DFT results

Ca₄Bi₆O₁₃ [Pm], Ba_Ca defect, 1 in 8
functional: r²SCAN
theoretical maximum gap around the Fermi energy: 2.374 eV
theoretical energy gap between occupied and unoccupied states: 2.374 eV
experiment: undoped Ca4Bi6O13 (Amm2): band gap = 2.82 eV (powder, diffuse reflectance)